Al2 C4 Ti3 W3 in P3m1, trigonal / HSE / average DOS within approximately ±0.4 eV of the Fermi level: 0.302 states/eV per atom
B2 MgAg in Pm-3m / SCAN / average DOS within approximately ±0.4 eV of the Fermi level: 0.277 states/eV per atom
Mg4Nb2Pd3Au3 in I4/mmm / DFT-LDA / average DOS within approximately ±0.4 eV of the Fermi level: 0.525 states/eV per atom
L10 MnPd in P4/mmm, tetragonal, uniaxial strain ε = +2% along [001] / v2-sregTM / average DOS within approximately ±0.4 eV of the Fermi level: 0.420 states/eV per atom / largest on-site spin moment: 3.904 μB [lab value: unstrained MnPd (CuAuI type, P4/mmm): ordered moment 4.4 μB (for Mn, 298 K, neutron diffraction)]
MnPt in P4/mmm / HSE12 / average DOS within approximately ±0.4 eV of the Fermi level: 0.219 states/eV per atom / largest on-site spin moment: 4.481 μB [lab value: ordered moment 4.3 μB (powder, for Mn, 295 K, neutron diffraction)]
Cr1 Pt4 V1 in Pmmm, orthorhombic / HISS / average DOS within approximately ±0.4 eV of the Fermi level: 0.410 states/eV per atom / spin polarisation of the electronic states near the Fermi level: 20.09 % / largest on-site spin moment: 3.653 μB
C1 Mo2 in P-3m1, trigonal / GGA-PBEsol / average DOS within approximately ±0.4 eV of the Fermi level: 0.504 states/eV per atom
Zr4Te4SSe3 in Cm / rVV10 / average DOS within approximately ±0.4 eV of the Fermi level: 0.249 states/eV per atom / Hill shear modulus: 18.64 GPa / E_Hill: 46.28 GPa / Poisson's ratio (Voigt–Reuss–Hill average): 0.241 / v_L (polycrystal): 3.151 km/s / polycrystalline transverse sound velocity: 1.839 km/s
WVZrSnS8 in P-1 / HSE / average DOS within approximately ±0.4 eV of the Fermi level: 0.310 states/eV per atom / Hill shear modulus: 30.16 GPa / E_Hill: 72.71 GPa / Poisson's ratio (Voigt–Reuss–Hill average): 0.206 / v_L (polycrystal): 4.251 km/s / polycrystalline transverse sound velocity: 2.588 km/s
Ag1 Co1 Sc1 Zn1 in Imm2, orthorhombic / HSE / average DOS within approximately ±0.4 eV of the Fermi level: 0.388 states/eV per atom / spin polarisation of the electronic states near the Fermi level: 12.48 % / largest on-site spin moment: 1.876 μB
spinel MgV2O4 in Fd-3m / r2SCAN+rVV10 (remark: not the ground state) / average DOS within approximately ±0.4 eV of the Fermi level: 0.510 states/eV per atom / spin polarisation of the electronic states near the Fermi level: 99.39 % / largest on-site spin moment: 1.641 μB [lab value: ordered moment 0.47 μB (for V, the component along c, at a low temperature, by neutron diffraction, on a single crystal)]
Ag2 Al1 Cu1 in P4/mmm, tetragonal / rev-vdW-DF2 / average DOS within approximately ±0.4 eV of the Fermi level: 0.292 states/eV per atom